DFT results

rVV10 run on C15 HfCo2 finished: ΔE_f = -0.37 eV atom⁻¹; vs expt.: formation enthalpy -118.2 kJ/mol (298 K, direct synthesis calorimetry)
DFT (r2SCAN) run on Fe2BP3O12 [P63/m, #176] finished: Fe spin moment = 3.91 μB
SCAN run on indium chloride InCl3 [C2/m, #12] finished: cell length a = 6.463 Å, unit-cell parameter b = 11.174 Å, lattice parameter c = 6.441 Å, β angle = 109.04 degrees; vs expt.: a = 6.415, b = 11.09, c = 6.292 Å (229.99 K, X-ray diffraction, on the paper's own axes)
revPBE run on manganese boride MnB4 [P21/c, #14] finished: cell length a = 5.460 Å, unit-cell parameter b = 5.372 Å, lattice parameter c = 5.493 Å, β angle = 114.77 degrees; vs expt.: a = 5.896, b = 5.367, c = 5.503 Å (monoclinic, P2_1/c setting, powder XRD, on the paper's own axes)
BEEF-vdW run on Ca2MgSi2O7 [P-421m, #113] finished: ΔE_f = -3.02 eV atom⁻¹; vs expt.: formation enthalpy -3877.2 kJ/mol (akermanite, 298 K)
B3LYP run on alpha-MnSO4 finished: ΔE_f = -1.70 eV atom⁻¹; vs expt.: formation enthalpy -254.6 kcal/mol (298 K, evaluated from literature data)
r2SCAN0 run on Na2Be4(B2O5)(BO3)2 [P1, #1], structure from r2SCAN relaxation finished: calculated VBM–CBM gap = 7.91 eV
r2SCAN+D4 run on hcp Sc finished: C33 = 126 GPa, C44 = 35.8 GPa, C66 = 33.2 GPa; vs expt.: C33 106.2 GPa (single crystal, 300 K), C44 27.5 GPa (single crystal, 300 K), C66 29.8 GPa (hcp, 300 K)
r2SCAN+D4, Reuss's bound, as under hydrostatic pressure run on rhenium boride ReB4 [P63/mmc, #194] finished: bulk modulus B = 317 GPa
PET-OMATPES (a learned potential that was trained on r2SCAN), at its own relaxed structure and not DFT's run on full-Heusler Ru2VGe finished: ΔE_f = -0.42 eV atom⁻¹
revPBE+D3 run on FePS3 [C2/m, #12] (remark: D3 may have made this false; the highest polar mode's) finished: zone-center TO phonon frequency = 566 cm^-1
PBE0 run on zinc-blende CuCl [F-43m] finished: polycrystalline shear modulus G = 11.2 GPa, orientation-averaged Young's modulus = 31.2 GPa, polycrystalline Poisson's ratio ν = 0.389, C11 = 54.9 GPa, C12 = 42.7 GPa, C13 = 42.7 GPa; vs expt.: shear modulus 8.9 GPa, Young's modulus 24.8 GPa, Poisson's ratio 0.396 (zincblende, Hill average from single-crystal stiffnesses, ultrasonic pulse), C11 45.4 GPa (cubic, single crystal, 298 K), C12 36.3 GPa (cubic, single crystal, 298 K)
r2SCAN+rVV10 run on Be [P63/mmc, #194] finished: C33 = 402 GPa, C44 = 174 GPa, C66 = 152 GPa; vs expt.: C33 336.4 GPa (hcp, single crystal), C44 154.9 GPa (hcp, single crystal, 298 K, adiabatic), C66 132.8 GPa (hexagonal, single crystal, 298 K)
rev-vdW-DF2 run on Nb2SnC MAX phase [P63/mmc] finished: polycrystalline shear modulus G = 83.9 GPa, orientation-averaged Young's modulus = 216 GPa, polycrystalline Poisson's ratio ν = 0.286, C11 = 261 GPa, C12 = 102 GPa, C13 = 132 GPa; vs expt.: Young's modulus 216 GPa (211 MAX phase)
B3LYP run on vulcanite CuTe (remark: it relaxed far from the starting structure) finished: cell length a = 3.288 Å, unit-cell parameter b = 4.163 Å, lattice parameter c = 10.824 Å; vs expt.: a = 3.149, b = 4.086, c = 6.946 Å (on the paper's own axes)
DFT (r2SCAN) run on barium neodymium titanium oxide BaNd2Ti3O10 [P21/m, #11], cell and ions relaxed in r2SCAN+rVV10 (remark: it relaxed far from the starting structure) finished: electronic dielectric constant = 4.91
DFT (r2SCAN) run on zinc-blende HgSe finished: cell length a = 6.180 Å; vs expt.: a = 6.086 Å
DFT (r2SCAN) run on lutetium silicide Lu5Si3 [P63/mcm, #193] finished: ΔE_f = -0.76 eV atom⁻¹
OFR2 run on Heusler Pd2HfAl finished: ΔE_f = -0.81 eV atom⁻¹
rev-vdW-DF2 run on thallium silver selenide TlAgSe2 [P-31m, #162] finished: V/N = 28.4 Å³/atom; vs expt.: volume 28.01 Å³/atom (diffraction)
rev-vdW-DF2 run on potassium gallium tin selenide KGaSnSe4 [I222, #23] finished: cell length a = 6.486 Å, unit-cell parameter b = 8.145 Å, lattice parameter c = 8.151 Å
vdW-DF3-opt2 run on Ba2B10O17 [P-1, #2] finished: V/N = 10.6 Å³/atom; vs expt.: volume 10.64 Å³/atom (296 K, diffraction)
HSEsol run on kyawthuite (BiSbO4) [C2/c] (remark: the highest of several in any direction) finished: ν_LO(Γ) = 787 cm^-1
revPBE+D3 run on dimorphite (As4S3) finished: polycrystalline shear modulus G = 12.0 GPa, orientation-averaged Young's modulus = 29.2 GPa, polycrystalline Poisson's ratio ν = 0.214, C11 = 31.7 GPa, C12 = 10.4 GPa, C13 = 9.6 GPa